How well do first-principles methods describe Na2MoO3(SeO3) (P213)?

Volume. Calculations give 14.5 Å³/atom with r²SCAN and 14.35 Å³/atom with r²SCAN+U. Measurements give 14.69 Å³/atom (diffraction).